{"formula": "HfZrI4Cl2", "sg": "C2", "case": "biaxially strained by +1% in the (001) plane", "xc": "OFR2", "computed band-gap energy [eV]": 0.0}
{"formula": "Cs2KInF6", "sg": "Fm-3m", "case": "on the lattice of Cs2KNiF6", "xc": "DFT (r2SCAN)", "computed band-gap energy [eV]": 7.0}
{"formula": "GaTlBi2", "sg": "Ama2", "xc": "AK13", "computed band-gap energy [eV]": 0.0}
{"formula": "RbIn3I4", "sg": "Cmmm", "xc": "GW (G0W0@HSE06)", "computed band-gap energy [eV]": 3.0}
{"formula": "Cr3Te2Se2", "sg": "C2/m", "case": "no spin", "xc": "HSEsol", "computed band-gap energy [eV]": 0.0}
{"formula": "Mn3AlB4", "sg": "Pmmm", "case": "-1% biaxial strain in the (001) plane", "xc": "r2SCAN+rVV10", "computed band-gap energy [eV]": 0.0}
{"formula": "Fe5Pb", "sg": "P4/mmm", "case": "treated as non-magnetic", "xc": "hybrid DFT (HSE06)", "computed band-gap energy [eV]": 0.0}
{"formula": "SiBr3", "sg": "R-3", "xc": "TASK", "computed band-gap energy [eV]": 5.7}
{"formula": "TiO", "sg": "Fm-3m", "xc": "hybrid DFT (HSE06)", "computed band-gap energy [eV]": 0.0}
{"formula": "C4H12F4O2Se2Sn2", "sg": "P-1", "xc": "HSE06+D3(BJ)", "computed band-gap energy [eV]": 4.7}
{"formula": "MgHgGe2P4", "sg": "I-4", "case": "-1.2% strain applied along the [001] axis", "xc": "TM", "computed band-gap energy [eV]": 1.3}
{"formula": "Fe6AlSi", "sg": "P4/mmm", "xc": "DFT (PBEsol)", "computed band-gap energy [eV]": 0.0}
{"formula": "Al2B4As3PSb2", "sg": "Cm", "case": "-3% uniaxial strain along [010]", "xc": "SCAN+rVV10", "computed band-gap energy [eV]": 0.3}
{"formula": "Cr2WCo5", "sg": "Cmmm", "xc": "PBEsol+SOC", "remark": "doubtful", "computed band-gap energy [eV]": 0.0}
{"formula": "AlC4O2F2", "sg": "P-1", "xc": "hybrid DFT (HSE06)", "computed band-gap energy [eV]": 0.0}
{"formula": "Mn2PtPdNi2", "sg": "P4/mmm", "xc": "DFT (LDA)", "computed band-gap energy [eV]": 0.0}
{"formula": "wurtzite ZnO", "sg": "P63mc", "xc": "hybrid DFT (HSE06)", "computed band-gap energy [eV]": 2.3, "measured": "band gap 3.28 eV (powder, 300 K, photoluminescence)"}
{"formula": "CaSiF6", "sg": "R-3", "xc": "SCAN", "computed band-gap energy [eV]": 8.7}
{"formula": "Sr2Pd4As3Sb", "sg": "P-4m2", "xc": "DFT (PBEsol)", "computed band-gap energy [eV]": 0.0}
{"formula": "MgNbNi2", "sg": "Fm-3m", "xc": "HISS", "computed band-gap energy [eV]": 0.0}
{"formula": "MgCdPb2O4", "sg": "Pmm2", "xc": "sX-LDA", "computed band-gap energy [eV]": 1.8}
{"formula": "HfZr2Pt2NiAl3", "sg": "Imm2", "xc": "DFT (PBEsol)", "computed band-gap energy [eV]": 0.0}
{"formula": "palladosilicide (Pd2Si)", "case": "biaxially strained by -2% in the (11-20) plane", "xc": "HISS", "computed band-gap energy [eV]": 0.0, "measured": "unstrained Pd2Si (P-62m): band gap 0 eV (a metal, no gap)"}
{"formula": "AgGe2Te3", "sg": "C2/c", "xc": "hybrid DFT (HSE06)", "computed band-gap energy [eV]": 0.0}
{"formula": "Cu2MnHfS4", "sg": "I-42m", "case": "biaxially strained by +2% in the (010) plane", "xc": "hybrid DFT (HSE06)", "computed band-gap energy [eV]": 2.6}
{"formula": "Na2GaI3", "sg": "C2/m", "case": "Immm site ordering", "xc": "mTASK", "computed band-gap energy [eV]": 3.9}
{"formula": "C5H4N2O2", "sg": "P21/m", "xc": "r2SCAN+rVV10", "computed band-gap energy [eV]": 3.1}
{"formula": "Y2OsPt3Si4", "sg": "P-4m2", "case": "biaxially strained by +1.2% in the (001) plane", "xc": "HISS+SOC", "computed band-gap energy [eV]": 0.0}
{"formula": "ZnS", "sg": "P3m1", "case": "P = 6 GPa", "xc": "hybrid DFT (HSE06)", "computed band-gap energy [eV]": 3.6, "measured": "ZnS (F-43m) at ambient pressure: band gap 3.7 eV (295 K, optical transmission)"}
{"formula": "Cs2Na2HgSb2", "sg": "R-3m", "xc": "HLE16", "computed band-gap energy [eV]": 1.7}
{"formula": "MoGa", "sg": "I41/amd", "case": "lattice fixed to that of CrGa", "xc": "PBEsol+DMFT", "computed band-gap energy [eV]": 0.0}
{"formula": "Ti2Zr2S7Se", "sg": "P3m1", "case": "lattice fixed to that of Hf2Zr2S7Se", "xc": "HSE03", "computed band-gap energy [eV]": 0.7}